formula	symmetry	system	theory	remark	result	expt.
Al$_4$SnO$_8$	C2/m	-	B3LYP	-	theoretical lowest direct band-gap energy E$_{dir}$ 5.883 eV	-
CsCuS	Cmcm	uniaxial strain ε = +1.2% along [010]	DFT (r2SCAN)	-	minimum optical phonon frequency ω$_{min}$ at the Γ point (imaginary modes negative) 33.89 1/cm; direction-averaged optical dielectric constant 3.893; n$_{avg}$ (long-wavelength limit, mean over directions) 1.973	-
CdInPSe	R3m	-	hybrid DFT (HSE06)	-	unit cell dimension a 4.232 angstrom; c lattice constant 21.05 angstrom; D$_{calc}$ 5.145 g cm⁻³; mean nearest-neighbour distance 2.576 angstrom; average distance between In and its 4 nearest neighbours 2.583 angstrom	-
La$_2$ZnAgGe$_2$	P$\bar{6}$m2	-	MACE-MPA-0 (machine-learned potential)	without LO-TO splitting	highest phonon wavenumber at q = 0 (without LO–TO splitting) 195 1/cm	-
LaCu2Ga2	I4/mmm	-	DFT (r2SCAN)	-	D$_{calc}$ 7.317 g cm⁻³; mean nearest-neighbour distance 2.628 angstrom; unit cell dimension a 4.342 angstrom; c lattice constant 9.760 angstrom; average nearest-neighbor distance at the 4-coordinate Cu site 2.468 angstrom	-
Ca$_6$ZrSe$_8$	Fm$\bar{3}$m	-	DFT (r2SCAN)	-	theoretical energy gap 2.04 eV	-
rhombohedral NaNbO$_3$	R3c	-	DFT (r2SCAN)	-	D$_{calc}$ 4.547 g cm⁻³; mean nearest-neighbour distance 1.987 angstrom; unit cell dimension a 5.488 angstrom; c lattice constant 13.77 angstrom; average nearest-neighbor distance at the 6-coordinate Na site 2.453 angstrom	a = 5.481, c = 13.685 Å (12 K, neutron powder diffraction); NaNbO3 (perovskite type): density 4.556 g/cm³ (X-ray cell volume)
AuAsO4	C2/c	-	r2SCAN+rVV10	-	theoretical energy gap 2.27 eV	-
Zn$_8$SeTe$_7$	P3m1	-	Stillinger-Weber (force field)	-	minimum optical phonon frequency ω$_{min}$ at the Γ point (imaginary modes negative) 22.31 1/cm	-
TiWSi	P4/nmm	on the lattice of TiVSi	DFT (r2SCAN)	-	near-Fermi-level density of states (DOS, window half-width ≈ 0.2 eV) 0.505 states/eV per atom	-
HfFe$_5$	F$\bar{4}$3m	uniaxial strain ε = +3.6% along [110]	PBEsol+DMFT	-	largest long-lived d-shell local moment in the paramagnetic state 2.537 μB; highest instantaneous on-site magnetic moment of the d electrons 2.771 μB	-
Sc5Cr	Cmmm	-	hybrid DFT (HSE06)	not the ground state	net magnetic moment μ 0.14 Bohr magnetons per atom	-
wolframite-type ScNbO4	P2/c	-	HSE06+BSE	-	binding energy of the lowest Q = 0 exciton 0.808 eV; energy of the first bright exciton 4.488 eV; index of refraction n at a wavelength of 589 nm accounting for electron-hole attraction 2.280	-
RuCu3Ni2	P3m1	-	PET-OMat-S (machine-learned potential)	-	incompressibility 182 GPa	-
Bi$_2$TaNbO$_8$	P2	-	optPBE-vdW	doubtful	effective mass of electrons 1.58 m0	-
Ba2CuNiGe6	Amm2	-	SG4	-	theoretical energy gap 0.00 eV	-
B$_4$P$_3$Sb	Amm2	+1.5% [100] uniaxial strain, lateral dimensions fixed	DFT (r2SCAN)	-	E(ε) − E(0) 2.998 meV/atom; tension-positive uniaxial stress 4.943 GPa	-
La$_4$Te$_2$Se$_2$HF$_3$	Cm	-	DFT-PBEsol	doubtful	hole effective mass (harmonic mean over directions) 0.483 m0	-
Ta$_5$Cu	Cmmm	-	hybrid DFT (HSE06)	-	V/N 17.2 Å^3/atom	-
Zr2MoAu	P4/mmm	-	AM05	-	formation energy -0.35 eV/atom	-
SrAg$_2$Al	R$\bar{3}$m	-	optB88-vdW	-	formation energy -0.29 eV/atom	-
Li$_2$HgBr$_4$	I$\bar{4}$2m	at a pressure of 0.5 GPa	DFT-PBEsol	-	theoretical energy gap 2.34 eV	-
Ga$_6$PAs$_5$	P3m1	-	DFT-PBEsol	doubtful: two programs disagree under PBEsol	direction-averaged optical dielectric constant 12.62; n$_{avg}$ (long-wavelength limit, mean over directions) 3.553	-
InBiSb$_2$O$_6$	Pc	-	SevenNet-l3i5 (machine-learned potential)	-	Hill shear modulus 15.45 GPa; E$_{Hill}$ 36.92 GPa; highest zone-center phonon frequency of the computed cell 670.4 1/cm; ν (Hill average) 0.195; aggregate compressional wave velocity V$_P$ 2.665 km s⁻¹; polycrystalline shear wave velocity 1.641 km s⁻¹	-
Sr$_2$NiCuP$_2$	P$\bar{6}$m2	-	hybrid DFT (HSE06)	without LO-TO splitting	highest phonon wavenumber at q = 0 (without LO–TO splitting) 288 1/cm	-
Au$_2$Ni$_4$In$_2$BC	I4/mmm	-	optB88-vdW	-	near-Fermi-level density of states (DOS, window half-width ≈ 0.2 eV) 0.421 states/eV per atom	-
In$_3$AlP$_3$Sb	R3m	lattice fixed to that of In$_3$AlAs$_3$Sb	DFT-PBEsol	without LO-TO splitting	highest phonon wavenumber at q = 0 (without LO–TO splitting) 308 1/cm	-
Mg3Hg3S4Se2	P4mm	-	hybrid DFT (HSE06)	-	theoretical energy gap 0.00 eV	-
CaAu$_2$GaAl	I$\bar{4}$m2	-	PBEsol+D3(BJ)	-	formation energy -0.60 eV/atom	-
Cu$_5$Sn	C2	-	DFT-PBEsol	-	D$_{calc}$ 9.323 g cm⁻³; mean nearest-neighbour distance 2.585 angstrom; unit cell dimension a 7.949 angstrom; unit-cell parameter b 4.573 angstrom; c lattice constant 5.053 angstrom; β (conventional cell) 122.2 °	-
OsB	P-6m2	-	DFT-PBEsol	-	electron-phonon resistivity at 300 K 7.5 uOhm cm	-
InGa$_3$As$_2$P$_2$	Amm2	-	DFT (r2SCAN)	-	D$_{calc}$ 4.871 g cm⁻³; mean nearest-neighbour distance 2.426 angstrom; unit cell dimension a 3.998 angstrom; unit-cell parameter b 8.036 angstrom; c lattice constant 11.37 angstrom; average distance between P and its 4 nearest neighbours 2.429 angstrom	-